First-principles data

LDA predicts that lanthanum scandate (LaScO3) (P3m1, #156) has a volume of 13.3 Å³/atom. Experiment gives LaScO3 (Pnma) a volume of 13.31 Å³/atom (diffraction). SevenNet-l3i5 (machine-learned potential) predicts that C3GeSi3Sn (P3m1, #156) (at 9 gigapascals) has a volume of 13.5 Å³/atom. PBE predicts that tungsten disulfide (WS2) (Fd-3m, #227) has a volume of 17.8 Å³/atom. When WS2 (R3m) is measured, the volume is 17.74 Å³/atom (diffraction). PBEsol predicts that AsMnPPb (P3m1, #156) has a volume of 20.2 Å³/atom.